Simulation summary

LiO4I (space group I41/a) / PBE0@PBE / theoretical energy gap: 4.4 eV
WTa3Se2Te6 (space group P3m1) / DFT (PBE) (remark: doubtful) / mean density of states in a window of roughly ±0.4 eV centred on EF: 0.610 states/eV per atom
ordered GaSb0.5As0.5 (space group P3m1), P3m1 configuration, 12% heteroatomic pairs / DFT (PBEsol) / mean atomic volume: 26 Å3/atom
α-zirconium, [0001], [1-100] shear strain component = +1.12% / DFT (PBE) / mean density of states in a window of roughly ±0.2 eV centred on EF: 1.028 states/eV per atom / average vF: 3.225 10⁵ m/s / strain energy per atom: 0.230 meV per atom / shear stress τ: 0.289 GPa
Ge2ScInS5 (space group P3m1) / rVV10 (remark: without LO-TO splitting) / highest optical phonon frequency at Γ: 325 cm^-1
SbRhS4, isolated sheet / rSCAN / ionisation energy: 6.0 eV
PdAuAgBi (space group R-3m) / MACE-MPA-0 (machine-learned potential) (remark: without LO-TO splitting) / highest optical phonon frequency at Γ: 109 cm^-1
SnGeSi2O8 (space group Immm), under uniaxial strain of +2% in the [100] direction / DFT (PBEsol) / mean atomic volume: 9 Å3/atom
AsI3 (arsenous iodide) (space group R-3), under uniaxial strain of -0.8% in the [1-100] direction / HSE06@PBE / theoretical energy gap: 2.8 eV [experiment: unstrained AsI3 (R-3): band gap 2.31 eV (90 K, indirect, optical absorption)]
L10 NiCu / DFT (PBEsol) (remark: doubtful) / mean density of states in a window of roughly ±0.2 eV centred on EF: 1.141 states/eV per atom
SiO2 (silicon(IV) oxide) (space group I41/amd) / HSE06@PBE / theoretical Eg^dir: 8.560 eV [experiment: SiO2 (P42/mnm): optical gap 8.75 eV (single crystal, 290 K, optical absorption threshold)]
LuTaO4 (lutetium orthotantalate) (space group Pmn21) / DFT (r2SCAN) / formation enthalpy: -3.3 eV atom⁻¹
CuIn (space group R-3m), at 15 GPa / DFT (LDA) / mean atomic volume: 15 Å3/atom
YFeSi (space group P4/nmm) / SevenNet-0 (machine-learned potential) / formation enthalpy: -0.7 eV atom⁻¹
AlSi2NbO8 (space group I-4m2) / DFT (PBE) / directionally averaged hole effective mass (harmonic mean): 1.932 m₀
Cd4SSeTe2 (space group R3m), +1.5% biaxial strain in the (0001) plane / Stillinger-Weber (force field) / mean atomic volume: 31 Å3/atom
ZrTi2N3 (space group P-3m1) / RPBE / mean density of states in a window of roughly ±0.2 eV centred on EF: 0.365 states/eV per atom
Li3HgB4C4 (space group P2/m) / DFT (PBE) / formation enthalpy: -0.1 eV atom⁻¹
demicheleite-(Cl) (BiSCl) (space group Pnma), +3% biaxial strain in the (001) plane / PBE0@PBE / theoretical energy gap: 3.0 eV [experiment: unstrained BiSCl (Pnma): band gap 1.89 eV (experimental value quoted from Springer Materials)]
WMoTe4, sheet / MS2 / theoretical energy gap: 1.1 eV
Fe2RuNiB2 (space group Fmm2) / revPBE / magnetization M: 0.8 μB/atom
ordered Ge0.25Si0.75C (space group P3m1) / hybrid DFT (HSE06) / theoretical energy gap: 2.9 eV
GeI2 (germanium(II) iodide), isolated sheet / DFT (LDA) / E_vac − E_CBM: 3.9 eV
KLaTi2O6 (space group P4/mmm) / DFT (PBEsol) / direction-averaged optical dielectric constant: 6.468 / static refractive index n(0) averaged over directions: 2.543 / ne − no: 0.006
anhydrite (CaSO4) (space group Cmcm), -3% biaxial strain in the (010) plane / DFT (LDA) / mean atomic volume: 12 Å3/atom [experiment: unstrained CaSO4 (Cmcm): volume 12.73 Å³/atom (diffraction)]
HfSSe (space group P3m1), +2% equibiaxial strain in (0001) / HSE06@PBE / theoretical Eg^dir: 2.534 eV
Ba3ZrNbSnO9 (space group Amm2) / DFT (PBE) / mean atomic volume: 15 Å3/atom
B3PAs2 (space group Imm2) / PBE0@PBE / theoretical Eg^dir: 3.243 eV
Cu2GaBS4 (space group I-4) / DFT (PBEsol) / mean atomic volume: 16 Å3/atom
Hf3TiO8 (space group Amm2) / DFT (PBE) / crystallographic density Dx: 8.844 g/cm3 / average distance from each atom to its closest neighbor: 2.003 Å / cell length a: 3.563 Å / b-axis length: 7.100 Å / unit-cell edge length c: 10.56 Å / Ti-site bond length averaged over the 4 nearest neighbours: 1.959 Å
Ga2Al3P3As2 (space group R3m), +1.5% biaxial strain in the (0001) plane / DFT (PBE) / strain perpendicular to the (0001) plane: -0.674 %
ordered WSe1.5S0.5, isolated sheet, under an in-plane biaxial strain of +4.8% / DFT (r2SCAN) / theoretical Eg^dir: 1.199 eV